Computed values

When CuGa2AsS2 (space group I-4m2) is calculated with PET-MAD-S 1.6 (machine-learned potential), the volume is 20 Å³/atom.
When GeO₈Sr₆ (space group Fm3̄m) is calculated with HSE06 hybrid DFT, the volume is 17 Å³/atom.
In experiments on unstrained NY (Fm-3m), the volume is 14.65 Å³/atom (diffraction). When B1 NY (+1.5% biaxial strain parallel to (001)) is calculated with PET-OMAD-S (machine-learned potential), the volume is 15 Å³/atom.
In the lab, FePt (P4/mmm) shows a volume of 13.80 Å³/atom (diffraction). When fct FePt is calculated with MEAM (force field), the volume is 13 Å³/atom.
We ran Stillinger-Weber (force field) on Cd2Hg4Se3S3 (space group P1) and found that its volume is 26 Å³/atom.
As measured, unstrained NZr (Fm-3m) has a volume of 11.99 Å³/atom (diffraction). When rock-salt NZr (space group Fm3̄m) (under uniaxial strain of -1.5% in the [111] direction) is calculated with DFT (PBEsol), the volume is 12 Å³/atom.
When ordered CaSe₀.₂₅Te₀.₇₅ (space group Cmmm) is calculated with r2SCAN meta-GGA, the volume is 31 Å³/atom.
When NbRh₇ (space group Fm3̄m) is calculated with HSE06 hybrid DFT, the volume is 14 Å³/atom.
When ZrTaTi2 (space group Fm-3m) is calculated with DFT (PBEsol), the volume is 18 Å³/atom.
We ran PET-OMAD-S (machine-learned potential) on InRuZr₂ (space group P4/mmm) (at 16 gigapascals) and found that its volume is 17 Å³/atom.
When ReRh₂ (space group Cmcm) (+2% biaxial strain parallel to (010)) is calculated with HSE06 hybrid DFT, the volume is 14 Å³/atom.
When ordered Ba₀.₅Ca₀.₅NbB₄ (space group Immm) is calculated with PET-OMat-S (machine-learned potential), the volume is 11 Å³/atom.
We ran PET-OMat-S (machine-learned potential) on Cd₅S₆Zn (space group P3m1) and found that its volume is 25 Å³/atom.
When ordered MgSe₀.₄Te₀.₆ (space group I4̄m2) is calculated with HSE06 hybrid DFT, the volume is 31 Å³/atom.
We ran PET-OMat-S (machine-learned potential) on Co₃GeLa₂ (space group R3̄m) and found that its volume is 17 Å³/atom.
We ran DFT (PBEsol) on CaOSZn (space group P6₃mc) (under uniaxial strain of -0.75% in the [112̄0] direction) and found that its volume is 17 Å³/atom.
We ran PET-MAD-S 1.6 (machine-learned potential) on ordered SrCdSi₀.₅Ge₀.₅ (space group P4mm) and found that its volume is 26 Å³/atom.
We ran r2SCAN meta-GGA on ordered In₀.₂Ga₀.₈As (space group I4̄m2) and found that its volume is 24 Å³/atom.
When CaGaHf (space group P4/nmm) is calculated with WC, the volume is 25 Å³/atom.
When CsI₄In₂Tl (space group P2/m) (under uniaxial strain of -0.5% in the [010] direction) is calculated with r2SCAN meta-GGA, the volume is 47 Å³/atom.
When TiPtAu (space group P4/nmm) is calculated with DFT (PBEsol), the volume is 16 Å³/atom.
We ran OFR2 on HfPt₄V₃ (space group I4mm) and found that its volume is 15 Å³/atom.
When SrAg2P (space group I-4m2) is calculated with optB88-vdW, the volume is 25 Å³/atom.
When Fr₂I₅P (space group I4mm) is calculated with HSE06 hybrid DFT, the volume is 51 Å³/atom.